Computed values

| Compound | Space group | System | Method | Remark | Result | experimental value |
|---|---|---|---|---|---|---|
| orthorhombic GdTiO3 | - | - | r2SCAN | - | largest site-resolved magnetic moment 6.80 μB; spontaneous magnetization 1.19 T; energy gain of the FM state over the most stable alternative spin configuration -35 meV per magnetic atom | saturation moment per atom = 1.2 μB (single crystal, magnetometry) |
| KFe2Te2 | Cmmm | - | r2SCAN | - | theoretical lowest direct bandgap 0.36 eV | - |
| Ag2 Au3 Rb1 | Cmmm | (100) facet | r2SCAN | - | electron work function 3.5 eV | - |
| Hf1 O6 P2 | P21 | - | r2SCAN | without LO-TO splitting | ω_max(Γ) 1229 cm⁻¹ | - |